Computed values

3R-MoS2 in R3m, +3.6% shear strain between [1-100] and [0001] by rVV10 => lowest optical phonon at the zone centre (negative if imaginary) 268.0 cm⁻¹
HgBiOSe in C2, on the lattice of HgBiOS by DFT-PBEsol => lowest optical phonon at the zone centre (negative if imaginary) 25.36 cm⁻¹, mean electronic relative permittivity 12.80, long-wavelength refractive index (mean over directions) 3.578
wurtzite gallium nitride, under +4.5% shear between [0001] and [1$\bar{1}$00] by DFT-PBEsol => lowest optical phonon at the zone centre (negative if imaginary) 137.3 cm⁻¹, mean lattice thermal conductivity at 300 K 207.2 W/(m K), lattice thermal conductivity across the c axis at 300 K 209.9 W/(m K), lattice thermal conductivity along the c axis at 300 K 201.7 W/(m K), mean lattice thermal conductivity at 300 K with a single isotope of each element 280.0 W/(m K) [observed: GaN (P63mc): thermal conductivity = 2 W/(cm K) (single crystal, 1e+18 carriers per cm³, in the basal plane, 298 K, n-type, laser flash); unstrained GaN (P63mc): thermal conductivity = 210 W/(m K) (300 K); unstrained GaN (wurtzite, P63mc): thermal conductivity = 225 W/(m K) (along c, low defect density, natural isotopes)]
rhombohedral Ba1 Pd1 Zn2 in R3m by PET-OMAD-S (machine-learned potential) => lowest optical phonon at the zone centre (negative if imaginary) 53.44 cm⁻¹
rhombohedral As1 In5 N2 P2 in R3m by PET-OMat-S (machine-learned potential) => lowest optical phonon at the zone centre (negative if imaginary) 32.64 cm⁻¹
hexagonal Co1 Ge1 N2 in P6$_3$/mmc by WC => lowest optical phonon at the zone centre (negative if imaginary) 64.80 cm⁻¹
orthorhombic Al3 Cu5 in Cmmm by DFT-PBEsol => lowest optical phonon at the zone centre (negative if imaginary) 106.3 cm⁻¹
monoclinic Ag2 Cd1 Ge1 Se2 Te2 in C2 by DFT-PBEsol => lowest optical phonon at the zone centre (negative if imaginary) 27.76 cm⁻¹
Sn3Ge2Si in I-4m2 by DFT-PBEsol => lowest optical phonon at the zone centre (negative if imaginary) 50.35 cm⁻¹
monoclinic Ba1 Ca3 Ge4 Zn4 in C2/m, -0.8% uniaxial deformation along [001] by DFT-r2SCAN => lowest optical phonon at the zone centre (negative if imaginary) 62.44 cm⁻¹
rhombohedral Rb1 Rh1 Se2 in R3m by PET-MAD-S 1.6+D3(BJ) (machine-learned potential) => lowest optical phonon at the zone centre (negative if imaginary) 80.82 cm⁻¹
tetragonal Cs1 K1 Li2 Se2 in P4mm by MACE-MPA-0 (machine-learned potential) => lowest optical phonon at the zone centre (negative if imaginary) 63.69 cm⁻¹